Computed values

crystal & space group & system & functional & remark & result & measured \\
\hline
Ni$_7$LiCu$_4$ & Pmm2 & - & TM & - & magnetic moment 0.2 μ_B/atom & - \\
AuInO$_2$ & P6$_3$/mmc & constrained to the AuBiO$_2$ lattice & optB88-vdW & - & DOS near E$_F$ (about ±0.2 eV) 0.378 states/eV per atom & - \\
Cu$_6$ZnO$_8$ & Fm$\bar{3}$m & uniaxial [111] strain of -1.5% & r2SCAN & - & V/N 12 A^3/atom & - \\
Zr$_3$VCN$_3$ & P4/mmm & - & r2SCAN & not the ground state & DOS near E$_F$ (about ±0.2 eV) 0.339 states/eV per atom; spin polarisation in the vicinity of the Fermi level 37.86 %; maximum site-projected spin moment 1.713 μB & - \\
Hf$_2$WV$_2$Se$_{10}$ & P$\bar{3}$m1 & - & HSE06 & doubtful: it includes the strain energy of another functional's geometry & heat of formation -0.9 eV/atom & - \\
LuSeO$_3$F & P$\bar{1}$ & - & MN15 & - & strong optical absorption onset E$_{onset}$ at 10 μm⁻¹ 7.496 eV; spectral reflectance at 589 nm 6.998 %; optical constant n at 589 nm 1.719; extinction coefficient at 589 nm 0.000; optical constant n at 193 nm 1.957; extinction coefficient at 193 nm 0.000 & - \\
CaIn3 & Pm-3m & - & PBEsol & - & cell parameter a 4.635 Å; ρ 6.413 g/cc; average nearest-neighbour interatomic distance 3.277 Å & - \\
Ca$_2$Co$_3$Cd & R$\bar{3}$m & - & PBEsol & - & bulk modulus K 85 GPa & - \\
Ge$_2$N$_2$O & Cmc2$_1$ & strained +2.25% in shear between [100] and [010] & PBEsol & - & computed E$_g$^dir 2.843 eV & - \\
alpha-Bi2O3 & P21/c & +2% uniaxial strain along [100] & evGW0@r²SCAN & - & computed band-gap energy 3.1 eV & unstrained Bi2O3 (α, monoclinic, P21/c): band gap = 2.8 eV \\
TaSi$_7$C$_3$Ge$_5$ & R3m & - & r2SCAN & - & heat of formation 0.3 eV/atom & - \\
Au2AlGaSSe3 & P1 & on the lattice of Ag2AlGaSSe3 & PBEsol & - & bulk modulus K 37 GPa & - \\
Nb$_2$Mo$_2$CN$_2$ & Imm2 & - & SevenNet-0 (machine-learned potential) & - & V/N 12 A^3/atom & - \\
GeC & P3m1 & at 6 GPa & HSE06 & - & computed E$_g$^dir 4.375 eV & - \\
C$_6$H$_2$B$_2$Cl$_2$O$_4$ & P$\bar{1}$ & at 2 GPa & HSE06+D3 & - & V/N 12 A^3/atom & C6H2B2Cl2O4 (P-1) at ambient pressure: volume = 13.04 Å³/atom (100 K, diffraction) \\
CdHg$_3$Te$_4$ & I$\bar{4}$2m & +1% biaxial strain parallel to (100) & HSE06 & - & computed E$_g$^dir 0.224 eV; elastic strain energy 1.220 meV atom⁻¹; average in-plane stress (σ$_{xx}$ + σ$_{yy}$)/2 (tensile > 0) 0.498 GPa & - \\